When H6IrRbSr (F-43m, #216) (on the lattice of CsSrIrH6) is calculated with GGA-PBEsol (remark: without LO-TO splitting), the highest Γ-point phonon frequency is 1986 1/cm. We ran r2SCAN+D3(BJ)-ATM on CaO3Sn (Cmcm, #63) and found that its cell volume per atom is 12 Å³/atom. Experiment gives CaO3Sn (Pm-3m) a volume of 10.97 Å³/atom (diffraction). We ran HSE on NiSi2Zr2 (Immm, #71) and found that its calculated band gap is 0.0 eV. We ran AM05 on Al2As2In3N3 (R3m, #160) (at 1.5 GPa) and found that its DOS near EF (about ±0.2 eV) is 0.157 states/eV per atom. When Ag2GeS3 (Cmc21, #36) is calculated with SevenNet-0 (machine-learned potential), the lowest zone-center optical phonon frequency (negative if imaginary) is 29.74 1/cm. When F6LuW (Fm-3m, #225) is calculated with GGA-PBEsol (remark: without LO-TO splitting), the highest Γ-point phonon frequency is 625 1/cm. When GeRhZr4 (I422, #97) is calculated with r2SCAN+SOC, the cell volume per atom is 20 Å³/atom. We ran r2SCAN+rVV10 on ClFeKO6 (P312, #149) and found that its maximum local spin moment is 1.676 μB.